r2SCAN predicts that PuCu5Al7 (Imm2) has a maximum magnetic moment on an individual atom of 4.91 μB, a magnetisation μ_0M of 0.00 T, an abs((N_↑ − N_↓)/(N_↑ + N_↓)) at E_F of 0.00 % and an energy gain of the FM state over the most stable alternative spin configuration of -42 meV per magnetic atom.

r2SCAN predicts that monoclinic Sc5GeS5 (C2/m) has a compression modulus of 83 GPa.

r2SCAN predicts that tetragonal Li2MgAl5 (I4/mmm) has a volume per atom of 16.8 Å³ per atom.

Experimentally, CuGaTe2 (I-42d) has a band gap of 1.24 eV (chalcopyrite) and a band gap of 1.24 eV (chalcopyrite, direct). HSE06 gives chalcopyrite copper gallium telluride (I-42d) a theoretical smallest direct band-gap energy E_g,dir of 1.38 eV and a theoretical band gap including spin-orbit coupling of 1.13 eV.

r2SCAN gives tetragonal HfCo2B2 (I4/mmm) a shear modulus μ of 180 GPa and a Young's modulus E of 440 GPa.

RPBE gives the (130) surface plane of orthorhombic MgPt2Ge (Cmcm) an E_ad of H using RPBE of -0.32 eV, an E_ad of S using RPBE of -0.904 eV and a hydrogen adsorption energy minus sulfur adsorption energy calculated with the RPBE functional of 0.58 eV.

r2SCAN gives monoclinic InWO4 (P2/c) a volume per atom of 13.6 Å³ per atom.

r2SCAN gives triclinic Bi8CoSi7O28 (P1) a volume per atom of 14.0 Å³ per atom.

r2SCAN+rVV10 gives the (110) surface plane of tetragonal PbSbO2I (I4mm) a surface energy of 0.43 J/m^2.

the study of adsorption in HSE06 (starting from r2SCAN's structures) predicts that the (103) surface plane of tetragonal PtAu2 (I4/mmm) has a hybrid-DFT (HSE06) adsorption energy for *H of -0.581 eV, a HSE06 adsorption energy of CO of -1.72 eV and a ΔE_ads(H) − ΔE_ads(CO) (HSE06) of 1.14 eV.

HSE06 gives orthorhombic Bi3TaO7 (C222_1) a volume per atom of 14.8 Å³ per atom.

In experiments on LaB2C2 (P4/mbm), the volume is 11.55 Å³/atom (diffraction). r2SCAN gives tetragonal LaB2C2 (P4/mbm) (ISPIN = 1) a volume per atom of 11.6 Å³ per atom.

HSE06 gives langasite-type CNGS a theoretical bandgap energy of 5.32 eV.

Measurements on Ti2O3 (β, R-3c) find a formation enthalpy of -1520.9 kJ/mol (298 K). r2SCAN+U predicts that monoclinic titanium(III) oxide (Ti2O3) (C2/c) has a heat of formation of -3.13 eV/atom.

r2SCAN gives triclinic KAg7Cd4Ge4S16 (P1) a compression modulus of 49 GPa.

r2SCAN gives orthorhombic Mn5Ir (Cmmm) (remark: the magnetic order is undecided) a maximum magnetic moment on an individual atom of 3.82 μB, a magnetisation μ_0M of 0.42 T, an abs((N_↑ − N_↓)/(N_↑ + N_↓)) at E_F of 15 % and an energy gain of the FM state over the most stable alternative spin configuration of -296 meV per magnetic atom.

r2SCAN+rVV10 gives orthorhombic BaAl2Te2Se2 (Cccm) a shear modulus μ of 17 GPa and a Young's modulus E of 43 GPa.

r2SCAN gives hexagonal Hf2Zr2Al3 (P6/mmm) a theoretical density of 7.57 g cm⁻³, a ΔE vs. competing phases of 26 meV atom⁻¹, a cohesive energy E_c of 5.45 eV/atom and a DOS at the Fermi level of 0.46 per eV per atom.

As measured, Li2CdSiS4 (Pmn21) has a density of 2.88 g/cm³ (orthorhombic, X-ray density). r2SCAN gives orthorhombic Li2CdSiS4 (Pmn2_1) a theoretical density of 2.84 g cm⁻³, a ΔE vs. competing phases of -31 meV atom⁻¹ and a cohesive energy E_c of 3.72 eV/atom.

HSE06 gives tetragonal LiPa3O8 (I4/mmm) a heat of formation of -3.61 eV/atom.

r2SCAN predicts that the (10-1) surface plane of monoclinic Rb3TlO3 (P2_1/c) has a surface energy of 0.37 J/m^2.

r2SCAN predicts that Ti4MnBi2 (I4/mcm) has a maximum magnetic moment on an individual atom of 2.33 μB, a magnetisation μ_0M of 0.08 T, an abs((N_↑ − N_↓)/(N_↑ + N_↓)) at E_F of 78 % and an energy gain of the FM state over the most stable alternative spin configuration of 27 meV per magnetic atom.

r2SCAN predicts that the (100) surface plane of cubic Ti3InB (Pm-3m) (remark: on the Ti2B side of (100), next to Ti) has a r2SCAN NH3* dissociation barrier of 0.54 eV and a r2SCAN transition-state energy for NH3 dissociation of -0.566 eV.

r2SCAN gives Ti2WGa (P4/mmm) a shear modulus μ of 78 GPa and a Young's modulus E of 200 GPa.